Calculated properties

crystal, space group, system, functional, result, measured
CoPtGe2, Pmn2_1, -, DFT (r2SCAN), bulk modulus B_0 146 GPa, -
CsSc2NbS4, P2/c, -, r2SCAN+rVV10, atomic volume 21.2 Å^3/atom, -
CdIn2S4, Fd-3m, -, DFT (r2SCAN), atomic volume 23.2 Å^3/atom, volume 22.48 Å³/atom (diffraction)
cubic ZnIn2S4, -, face: (1 0 0), r2SCAN+rVV10, Wulff-averaged surface energy 0.67 J m-2; flatness of the equilibrium crystal habit 1; elongation of the crystal's equilibrium form 1; sphericity (Wulff construction) 0.98; 5 nm particle formation energy -0.729 eV per atom; contribution of {100} to the surface area of the equilibrium crystal shape (ECS) 7 %, -
CeBN2, R-3c, -, DFT (r2SCAN), G-modulus 58 GPa; Young's modulus 154 GPa, -
Li2ThGe2, P2_1/m, -, DFT (r2SCAN), enthalpy of formation -0.60 eV per atom, -
Ru3Ir2ZnSi4, R-3m, -, DFT (r2SCAN), enthalpy of formation -0.56 eV per atom, -
AlNbO3, P-62m, -, DFT (r2SCAN), enthalpy of formation -2.92 eV per atom, -